DFT-r2SCAN run on orthorhombic As3H3Lu2O9 in Pnma finished: average volume per atom = 11.7 A^3/atom
DFT-r2SCAN run on tetragonal Ag2Si2Zr(110) slab in I4/mmm finished: γ_surf = 0.99 J/m2
DFT-r2SCAN run on tetragonal AgAlHg2Te4 in I-42m finished: bulk modulus K = 43 GPa
r2SCAN+rVV10 run on Y3MgO in Pm-3m finished: average volume per atom = 22.4 A^3/atom
DFT-HSE06 run on trigonal BaMgO8Si2Sr2 in P-3m1 finished: calculated direct gap Eg^dir = 6.83 eV, ρ_calc = 4.71 g/cm3, E_compound − E_competing phases = -4 meV/atom
r2SCAN+rVV10 run on monoclinic Sb4SeTe5 in Cm finished: minimum anti-site pair energy = 0.86 eV
DFT-r2SCAN run on orthorhombic AgNiY(130) slab in Cmcm, non-spin-polarized finished: work function φ = 3.49 eV
r2SCAN+U ΔSCF, scaled to measurement run on Li2SrSiO4 in P3121 finished: estimated position of the lowest-energy 4f–5d absorption of trivalent cerium = 3.33 eV
r2SCAN+U run on cubic CoNbO6Sr2 in Fm-3m finished: bulk modulus K = 188 GPa
DFT-r2SCAN run on monoclinic Mn2MoP12 in C2/c finished: ρ_calc = 4.41 g/cm3, E_compound − E_competing phases = 12 meV/atom, E_coh = 3.87 eV/atom
DFT-r2SCAN run on hexagonal Hf3N4Na in P6_3/mmc finished: heat of formation = -1.72 eV/atom
DFT-r2SCAN run on orthorhombic zinc tin nitride in Pmc2_1 finished: net spin moment = 0.00 μ_B/atom
DFT-r2SCAN run on monoclinic Hf2NZr in C2/c finished: shear elastic modulus = 81 GPa, elastic modulus = 207 GPa
r2SCAN+rVV10 run on scheelite thorium orthogermanate finished: net spin moment = 0.00 μ_B/atom
DFT-r2SCAN run on orthorhombic Mg4PdSr in Pmma finished: bulk modulus K = 38 GPa
DFT-r2SCAN run on ScAu2In in Fm-3m, (110) surface finished: γ_surf = 1.06 J/m2
DFT-r2SCAN run on orthorhombic Cu6LaPd6(101) slab in Immm finished: γ_surf = 1.57 J/m2
DFT-r2SCAN run on NaBa3SbO6 in R-3c finished: average volume per atom = 16.6 A^3/atom
DFT-HSE06 run on BaGa2Se2S2 in Cccm finished: calculated energy gap = 3.16 eV
r2SCAN+rVV10 run on rhombohedral FeSb2Se4(10-17) slab in R-3m finished: γ_surf = 0.28 J/m2
DFT-HSE06 run on trigonal Li3NdP2 in P-3m1 (remark: 4f moments left out) finished: net spin moment = 0.00 μ_B/atom
RPBE run on calcium metaborate-I, compare: structure finished: volume V from the Hammer–Hansen–Nørskov functional (RPBE) = 12.01 A^3/atom, formation energy computed using the RPBE functional = -2.574 eV/atom [lab value: volume = 10.98 Å³/atom (diffraction), formation enthalpy = -2031 kJ/mol (orthorhombic)]
r2SCAN+rVV10 run on monoclinic Bi3S3Se in P2_1/m, neutral Bi vacancy defect finished: vacancy-induced change in total magnetic moment = 0.00 Bohr magnetons
DFT-r2SCAN run on hexagonal GaNi3Sn2(0001) slab in P6/mmm, non-spin-polarized finished: γ_surf = 1.18 J/m2
DFT-r2SCAN run on cubic AlCa3O(110) slab in Pm-3m finished: γ_surf = 0.87 J/m2
DFT-r2SCAN run on tetragonal Ga2TiZn(100) slab in P4/mmm finished: γ_surf = 1.45 J/m2
DFT-r2SCAN run on monoclinic neodymium(III) tungstate in C2/c finished: bulk modulus K = 70 GPa
DFT-r2SCAN run on orthorhombic NbRhSi in Pnma finished: calculated energy gap = 0.00 eV
DFT-r2SCAN run on Ag2BeSiS4 in I-4 finished: high-frequency dielectric constant ε∞ (r2SCAN) = 5.86
DFT-r2SCAN run on tetragonal O6Ti2W in P4_2/mnm finished: net spin moment = 0.00 μ_B/atom
DFT-r2SCAN run on triclinic AlFe4Mn in P-1 finished: highest magnetic moment on any atom = 3.38 Bohr magnetons, saturation magnetic polarisation Js = 2.12 T, absolute spin polarisation at the Fermi level = 38 %, energy advantage of parallel spin alignment over the best alternative arrangement = 56 meV per magnetic atom
the study of adsorption in HSE06 (starting from r2SCAN's structures) run on AlBMo MAB phase(010) slab finished: CO adsorption energy (HSE06) = -1.679 eV